| formula | symmetry | case | method | remark | result | measured |
|---|---|---|---|---|---|---|
| InAlSe3 | - | arsenic dopant on a selenium site (AsSe) (next to 3 Al) in a sheet, 8.33% As | DFT-HSE06 | doubtful | calculated largest energy gap near the Fermi level 2.087 eV; net spin magnetisation per cell 1 Bohr magnetons; maximum spin magnetic moment on a single atom 0.185 Bohr magnetons | - |
| Ba2BiTaO6 | R-3 | Zn substituting for Bi, 1 in 4 | DFT-HSE06 | - | calculated largest energy gap near the Fermi level 3.359 eV; calculated energy gap between occupied and unoccupied states 0.000 eV | Ba2BiTaO6 (R-3): band gap 3.2 eV (film, 40 nm, optical absorption) |
| MgMn2O8 | - | rhenium dopant on a manganese site (ReMn) in a sheet, 1 in 6 | HISS | - | calculated largest energy gap near the Fermi level 3.647 eV; calculated energy gap between occupied and unoccupied states 3.647 eV | - |
| Zn2TiO4 | P4322 | Ta substituting for Ti, 1 in 4 | DSH | - | calculated largest energy gap near the Fermi level 2.963 eV; calculated energy gap between occupied and unoccupied states 2.109 eV; net spin magnetisation per cell 1 Bohr magnetons; maximum spin magnetic moment on a single atom 0.686 Bohr magnetons | undoped Zn2TiO4 (cubic inverse spinel, Fd-3m): optical gap 3.56 eV (direct Tauc plot, phase assigned within multiphase powder, diffuse reflectance Tauc plot) |
| Sr2SbSnAs | P-1 | Se substituting for As, 1 in 6 | r2SCAN+D3(BJ)-ATM | - | calculated largest energy gap near the Fermi level 0.296 eV; calculated energy gap between occupied and unoccupied states 0.000 eV | - |
| hexagonal Tl3CO3F | #176 | - | WC | - | calculated largest energy gap near the Fermi level 2.375 eV; calculated energy gap between occupied and unoccupied states 2.375 eV | - |
| rhombohedral V2CrGaO6 | #146 | neutral vanadium on the chromium site, 40-atom cell | HISS | - | calculated largest energy gap near the Fermi level 3.944 eV; calculated energy gap between occupied and unoccupied states 3.944 eV; net spin magnetisation per cell 5 Bohr magnetons; maximum spin magnetic moment on a single atom 2.573 Bohr magnetons | - |
| monoclinic MgBeSe2 | #8 | - | DFT-r2SCAN | - | calculated largest energy gap near the Fermi level 3.333 eV; calculated energy gap between occupied and unoccupied states 3.333 eV | - |